First-principles data

ordered W0.5Mo0.5Se2 [P-6m2, no. 187] by TASK → theoretical band-gap energy 1.09 eV; vs observed: W0.5Mo0.5Se2 (monolayer, P63/mmc): optical gap 1.57 eV (monolayer, 300 K, photoluminescence)
ferrous selenide [Cmme, no. 67] by rev-vdW-DF2 → volume 18.3 Å^3/atom; vs observed: FeSe (P4/nmm): volume 19.68 Å³/atom (293 K, diffraction)